{"compound": "Hf2AsTe2", "space_group": "C2/m", "method": "rVV10", "average volume per atom [Å3/atom]": 27}
{"compound": "AlFe3V2", "space_group": "P4/mmm", "method": "DFT (PBEsol)", "aggregate shear-wave velocity VS [km/s]": 3.957, "elastic-constant Debye temperature TD [K]": 584.7}
{"compound": "SnAu2Ba2SbGe4", "space_group": "Amm2", "method": "HSE06 hybrid DFT", "computed band gap Eg [eV]": 0.0}
{"compound": "La2PtAgZn4", "space_group": "Amm2", "method": "optB88-vdW", "average volume per atom [Å3/atom]": 20}
{"compound": "rhombohedral TaBiBa2O6", "system": "-2% biaxial strain in the (10-10) plane", "observed": "TaBiBa2O6 (R-3): band gap = 3.2 eV (film, 40 nm, optical absorption)", "method": "BLYP", "remark": "doubtful: the cells may differ in a second way, such as a distortion that only some of them made, so their differences needn't come from the stated change", "computed smallest direct gap [eV]": 2.390}
{"compound": "Nb3Hf2N4", "space_group": "P-3m1", "method": "DFT-LDA", "N(E) within ~0.2 eV of EF [states/eV per atom]": 0.352}
{"compound": "SrMg2", "space_group": "I4_1/amd", "observed": "SrMg2 (P63/mmc): volume = 31.40 Å³/atom (diffraction)", "method": "PBEsol+U", "average volume per atom [Å3/atom]": 30}
{"compound": "PbSnGe2Si8", "space_group": "P1", "method": "DFT (PBEsol)", "remark": "doubtful: it relaxed to a cell whose proportions differ from the given one's by over 8%", "G_Hill [GPa]": 48.33, "isotropic Young's modulus in the Voigt–Reuss–Hill (VRH) scheme [GPa]": 119.4, "maximum zone-centre vibrational frequency of the computational cell [cm-1]": 496.1, "ΔH_mix relative to SnGeSi4 (Cm) and PbGeSi4 (Cm) [meV atom⁻¹]": 0.443, "Voigt-Reuss-Hill Poisson ratio ν_VRH": 0.235, "polycrystalline longitudinal elastic wave velocity vl [km/s]": 5.746}
{"compound": "Al3PdZr3Si2", "space_group": "P-62m", "method": "HSE06 hybrid DFT", "lowest optical phonon frequency at Γ (imaginary shown as negative) [cm-1]": 68.02}
{"compound": "Sr3BrCl5", "space_group": "Amm2", "method": "DFT (PBEsol)", "remark": "without LO-TO splitting", "ω_max(Γ) [cm-1]": 216}
{"compound": "SrBa2Br6", "space_group": "P-62m", "method": "HSE06 hybrid DFT", "computed band gap Eg [eV]": 4.8}
{"compound": "ordered Cd0.5Zn0.5SiSb0.5P1.5", "space_group": "P1", "system": "at 4 GPa", "method": "HSE06 hybrid DFT", "computed band gap Eg [eV]": 1.5}
{"compound": "TiCrSi3C5", "space_group": "P3m1", "system": "+1% biaxial strain in the (0001) plane, other dimensions held", "method": "CHGNet 0.3.0 (machine-learned potential)", "lowest optical phonon frequency at Γ (imaginary shown as negative) [cm-1]": 33.09}
{"compound": "TiSTe", "space_group": "P-3m1", "system": "-1.5% biaxial strain in the (0001) plane", "method": "HSEsol", "computed band gap Eg [eV]": 0.0}
{"compound": "ordered AlAs0.25Sb0.75", "space_group": "I-42m", "method": "DFT (PBEsol)", "average volume per atom [Å3/atom]": 27}
{"compound": "W2Ti2S7Se", "space_group": "P3m1", "system": "+3% biaxial strain in the (0001) plane", "method": "HSEsol", "computed band gap Eg [eV]": 0.0}
{"compound": "Al6N5P", "space_group": "P31m", "system": "-1.2% biaxial strain in the (0001) plane", "method": "PET-OMAD-S (machine-learned potential)", "κl,avg (300 K) [W/m·K]": 72.46, "basal-plane (⊥ c) lattice thermal conductivity at room temperature [W/m·K]": 70.42, "c-axis κ_lat at room temperature [W/m·K]": 76.54, "average κL at room temperature (isotopically pure) [W/m·K]": 72.50}
{"compound": "Cd3Pb2S3Te2", "space_group": "R3m", "method": "r2SCAN meta-GGA", "remark": "doubtful: the gap is so narrow that the bands may be inverted", "electron effective mass m* [m0]": 0.31}
{"compound": "Be2TeO", "space_group": "Cm", "method": "HSE06 hybrid DFT", "computed band gap Eg [eV]": 2.9}
{"compound": "alpha-GaAgO2", "system": "-1% biaxial strain in the (0001) plane", "method": "LAK", "E_strain [meV atom⁻¹]": 2.756, "average in-plane normal stress (+ tensile, − compressive) [GPa]": -2.948}
{"compound": "Al2Ru3Nb", "space_group": "Cmmm", "method": "DFT (PBEsol)", "E_f [eV/atom]": -0.6}
{"compound": "CdB2GeO6", "space_group": "R-3", "method": "r2SCAN meta-GGA", "electron effective mass m* [m0]": 0.48}
{"compound": "H2AlI5", "space_group": "P1", "method": "HSE06+D3", "computed smallest direct gap [eV]": 4.650}
{"compound": "Zr2N2Se", "space_group": "C2/m", "method": "r2SCAN+D3(BJ)+SOC", "computed band gap Eg [eV]": 0.6}